DFT results

Zn2STe (P3m1, trigonal) | LDA | computed smallest direct gap 0.365 eV
Sc2AlN3 (P-3m1), +3% biaxial strain in the (10-10) plane | GW (G0W0 from PBEsol) | computed smallest direct gap 2.800 eV
Ga2AlN3 (I-4m2, tetragonal), same cell size and shape as In2AlN3 | PBEsol+D3 | computed smallest direct gap 1.069 eV; vs experiment: Ga2AlN3 (alloy, P63mc): band gap 4.09 eV (film, photoluminescence peak)
Al2BP3 (I-4m2), +1% uniaxial strain along [100] | r2SCAN | computed smallest direct gap 1.187 eV
antifluorite Li2Se (Fm-3m), at 6 GPa | GW (G0W0 from PBE) | computed smallest direct gap 5.758 eV
InGa2P2As (P3m1, trigonal) | PBEsol | computed smallest direct gap 0.557 eV
α-quartz SiO2 | HSE06@PBE | computed smallest direct gap 7.970 eV; vs experiment: SiO2 (P42/mnm): optical gap 8.75 eV (single crystal, 290 K, optical absorption threshold)
rock salt BaSe, P = 2 GPa | revPBE | computed smallest direct gap 2.149 eV; vs experiment: BaSe (NaCl structure, Fm-3m) at ambient pressure: smallest direct gap 3.66 eV (2 K, at X)
macedonite (PbTiO3) | HSE06 | computed smallest direct gap 3.523 eV
rock salt CaSe, P = 4 GPa | HSE06 | computed smallest direct gap 3.872 eV; vs experiment: CaSe (NaCl structure, Fm-3m) at ambient pressure: smallest direct gap 4.9 eV (2 K, at X)
rhombohedral KNbO3 (R3m, rhombohedral), uniaxial strain ∥ [0001]: +1%, transverse dimensions constant | HSE06@PBE | computed smallest direct gap 4.901 eV
rhombohedral NaN3 | PBE0@PBE | computed smallest direct gap 6.556 eV
cubic double perovskite Ba2ZnWO6 | PBE0@PBE | computed smallest direct gap 5.600 eV
rock salt CaO (Fm-3m, cubic), ε_biax = +3.6% in the (001) plane | HSE06 | computed smallest direct gap 5.642 eV; vs experiment: unstrained CaO (NaCl structure, Fm-3m): smallest direct gap 6.88 eV (2 K, at X)
hexagonal diamond Si, uniaxial strain ∥ [11-20]: +1.5%, transverse dimensions constant | GW (G0W0 from PBE) | computed smallest direct gap 1.458 eV; vs experiment: unstrained Si (phase not stated): smallest direct gap 3.4 eV (4.2 K, at the Γ point)
w-BN (P63mc, hexagonal) | B3LYP | computed smallest direct gap 10.46 eV; vs experiment: BN (hexagonal layered, P63/mmc): smallest direct gap 6.36 eV (film, 300 K, photocurrent excitation spectroscopy)
zinc blende CdSe (F-43m, cubic), P = 3 GPa | HSE06 | computed smallest direct gap 1.360 eV; vs experiment: CdSe (sphalerite, F-43m) at ambient pressure: band gap 1.7 eV (300 K, direct)
Ga3P2N (I-4m2, tetragonal) | LDA | computed smallest direct gap 0.235 eV
alpha-MgH2 | GW (G0W0 from PBE) | computed smallest direct gap 6.642 eV
GaAl2P2As (P3m1) | LDA | computed smallest direct gap 1.549 eV
ZrPtGe (F-43m, cubic), ε_biax = -1% in the (111) plane | PBE0@PBE | computed smallest direct gap 3.037 eV
zinc blende GaAs (F-43m, cubic) | GW (G0W0 from PBEsol) | computed smallest direct gap 1.306 eV; vs experiment: band gap 1.4 eV (cubic, 298 K)
ScInN2 (P-4m2, tetragonal) | WC | computed smallest direct gap 1.929 eV
In2AlP2As (I-4m2, tetragonal), same cell size and shape as In2GaP2As | LAK | computed smallest direct gap 1.918 eV